Calculated properties

r²SCAN gives LaYSn₂Sb₂O₁₂ (space group P31m) (+2.25% biaxial strain parallel to (0001)) a lattice constant a of 5.441 Å, a lattice constant c of 9.911 Å, a density of 5.885 g/cm³, a mean distance to the nearest neighbour of 2.073 Å, a shortest distance from La to its first shell of neighbours of 2.331 Å and a longest distance from La to its first shell of neighbours of 2.331 Å.
HSE06+D3 gives ScInTe3 (space group Cmc21) (-4.5% uniaxial strain along [100], other dimensions held) a mean distance to the nearest neighbour of 2.782 Å, a shortest distance from Te to its first shell of neighbours of 2.722 Å and a longest distance from Te to its first shell of neighbours of 2.967 Å.
HSEsol predicts that Zr₂PtSiGe (space group I4/m) has a calculated band gap of 0.00 eV.
GGA-PBEsol predicts that Hg₆Cu (space group R3̄m) has a density of states within about 0.2 eV of the Fermi level of 0.285 states/eV per atom.
r2SCAN+D3(BJ) predicts that GaAlS₃ (space group Cmc2₁) (-2.25% biaxial strain parallel to (010)) has a volume of 18.8 Å³/atom.
r²SCAN gives Co4N (space group Pm-3m) a lattice constant a of 3.709 Å, a density of 8.131 g/cm³, a mean distance to the nearest neighbour of 2.008 Å, a shortest distance from N to its first shell of neighbours of 1.854 Å and a longest distance from N to its first shell of neighbours of 1.854 Å. Experiment gives it a = 3.738 Å.
r2SCAN+rVV10 predicts that NiTlTe (space group C2/m) has a formation energy of -0.12 eV/atom.
SevenNet-l3i5 (machine-learned potential) predicts that VCrIr6 (space group P4/mmm) has a shear modulus (Hill average) of 168.7 GPa, a Young's modulus (Hill average) of 431.7 GPa, an elastic constant C11 of 585.7 GPa, an elastic constant C12 of 141.9 GPa, an elastic constant C13 of 250.1 GPa and an elastic constant C33 of 481.9 GPa.
HSE predicts that Mo₅Fe₃Ni₂ (space group Cm) (at 10 GPa) has a calculated band gap of 0.00 eV.
r2SCAN+D3(BJ) gives BSF (space group Amm2) (remark: doubtful: two programs disagree under rev-vdW-DF2) a volume of 16.9 Å³/atom.
PET-OMat-S (machine-learned potential) gives Na₂CN₂ (space group C2/m) a volume of 13.4 Å³/atom.
r²SCAN predicts that CoPd4In5 (space group P4/mmm) has a density of states within about 0.2 eV of the Fermi level of 0.340 states/eV per atom, a spin polarisation near the Fermi level of -14.33 % and a largest spin moment on one atom of 1.253 μB.
rev-vdW-DF2 gives cubic LaFeO3 (space group Pm-3m) (remark: doubtful) a formation energy of -2.62 eV/atom. Experimentally, LaFeO3 (Pnma) has a formation enthalpy of -1351 kJ/mol (compiled experimental thermochemistry).
r2SCAN+rVV10 predicts that WNbSeTe₃ (space group P3m1) has a density of states within about 0.4 eV of the Fermi level of 0.460 states/eV per atom.
r²SCAN gives Zr₃MoRu₂Si₃ (space group Amm2) (-1.5% [001] uniaxial strain) a calculated band gap of 0.00 eV.
HSE06+D3 gives SiClF₃ (space group Cmc2₁) (at 3 GPa) a calculated band gap of 8.16 eV.
r²SCAN predicts that UPdAs2 (space group P4/nmm) (remark: doubtful) has a shear modulus (Hill average) of 43.97 GPa, a Young's modulus (Hill average) of 116.1 GPa, an elastic constant C11 of 185.2 GPa, an elastic constant C12 of 129.7 GPa, an elastic constant C13 of 57.26 GPa and an elastic constant C33 of 144.6 GPa.
LDA (VWN) gives SrMg₂Te₃ (space group P3̄m1) a calculated smallest direct gap of 1.581 eV.
PBEsol0 gives CdMoF₆ (space group R3̄) a magnetic moment of 0.25 μB/atom.
LDA+SOC gives Nb₃Sb₂ (space group R3̄m) a density of states within about 0.2 eV of the Fermi level of 0.682 states/eV per atom.
HSE gives Pt₅AlGe (space group P4/mmm) (in the Pt₅InGe lattice) a bulk modulus of 170 GPa.
GGA-PBEsol gives AlBN₂ (space group P3m1) (+1.5% biaxial strain parallel to (0001)) a static dielectric constant of 11.0.
LDA gives C₁₃H₁₀N₄O₅ (space group C2) (at 2 GPa) a hole mass (harmonic mean over directions) of 2.532 m_e.
mBEEF gives Nb₂V₃Mo (space group R3̄m) a volume of 15.4 Å³/atom.
r²SCAN gives NaSr₂Pb₂B₃N₆ (space group Fmmm) a volume of 15.4 Å³/atom.
HISS predicts that C₁₅H₁₅N₃O₂ (space group P1̄) (at 3 GPa) has an electron effective mass of 2.03 m_e.
MS0 predicts that MgCdGe (space group F4̄3m) (+1.5% [111] uniaxial strain) has an energy relative to the unstrained cell of 0.852 meV/atom and a uniaxial stress, positive in tension of 0.943 GPa.
r2SCAN+rVV10 predicts that C₇H₁₀O₅ (space group P1) (remark: doubtful) has a lattice constant a of 5.028 Å and a lattice constant c of 7.273 Å.
MACE-MPA-0 (machine-learned potential) gives Sc₃Ni₂Cu (space group P3̄m1) (remark: without LO-TO splitting) a highest zone-center phonon of 210 cm-1.
rev-vdW-DF2 gives TaCoTe2 (space group P21/c) (at 4.5 GPa) a density of states within about 0.4 eV of the Fermi level of 0.744 states/eV per atom.
r²SCAN predicts that Rb₂CaMgSb₂ (space group P4̄m2) (-1% [001] uniaxial strain) has an electron effective mass of 0.19 m_e.
HSE predicts that MnPdTe (space group R3m) has a largest spin moment on one atom of 4.426 μB.